Simulation summary

LuPtCu4 [No. 216]; DFT-PBE; ΔEf -0.4 eV/atom
LiAgB2Si2 [No. 164]; DFT-PBE; ΔEf 0.1 eV/atom
BaAg2O2 [I41/amd]; DFT-PBEsol; ΔEf -1.2 eV/atom
YInAl2N4 [No. 25]; DFT (LDA) (remark: doubtful: it includes the strain energy of another functional's geometry); ΔEf -1.2 eV/atom
La2TiMnS6 [No. 225]; DFT (LDA) (remark: doubtful: it includes the strain energy of another functional's geometry); ΔEf -1.6 eV/atom
HfC [No. 194], initial structure: NiAs type; PET-MAD-S 1.6 (machine-learned potential); ΔEf -0.6 eV/atom; vs observed: HfC (cubic, Fm-3m): formation enthalpy = -225.9 kJ/mol, or -1.171 eV/atom (298 K)
In4PAs3 [No. 160]; LAK (remark: doubtful: it includes the strain energy of another functional's geometry); ΔEf -0.4 eV/atom
Li3AgAuBr5 [No. 44]; r2SCAN+SOC (remark: doubtful: it includes the strain energy of another functional's geometry); ΔEf -1.1 eV/atom
hexagonal WSi2 [P6222]; revTPSS; ΔEf -0.4 eV/atom; vs observed: WSi2 (I4/mmm): formation enthalpy = -0.321 eV/atom (298 K)
SiGe [No. 194]; DFT-r2SCAN; ΔEf 0.5 eV/atom
AlGaZnO4 [No. 160]; MACE-MPA-0 (machine-learned potential); ΔEf -2.2 eV/atom
ε-ZrH2; DFT-r2SCAN; ΔEf -0.6 eV/atom; vs observed: formation enthalpy = -166.1 kJ/mol (298 K, solution calorimetry in HF)
TaW6Mo [No. 10]; PET-OMAD-S (machine-learned potential); ΔEf 0.0 eV/atom
Hf2CuZnSi4 [No. 115]; PET-OMAD-S (machine-learned potential); ΔEf -0.5 eV/atom
HgLu2O4 [No. 139]; DFT-PBEsol; ΔEf -1.8 eV/atom
Ru2FeNiSi8 [No. 160]; vdW-DF-cx (remark: doubtful: it includes the strain energy of another functional's geometry); ΔEf -0.3 eV/atom
NiCu3 [No. 65]; MACE-MPA-0 (machine-learned potential); ΔEf 0.0 eV/atom
In5P3As2 [I-4m2]; DFT-PBEsol (remark: doubtful: it includes the strain energy of another functional's geometry); ΔEf -0.2 eV/atom
BiInSeTe2, sheet; WC; ΔEf -0.3 eV/atom
Cd2HgSeTe2 [No. 156]; DFT-PBEsol; ΔEf -0.3 eV/atom
In3As2Sb [Cm], Cm order with 44% unlike pairs; PET-OMAD-S (machine-learned potential); ΔEf -0.1 eV/atom
HgZn2O3 [No. 156]; MACE-MPA-0 (machine-learned potential); ΔEf -1.1 eV/atom
SiNiGe [No. 194]; PET-OMat-S (machine-learned potential); ΔEf 0.3 eV/atom
GaInN2 [No. 123]; DFT-PBE; ΔEf 0.3 eV/atom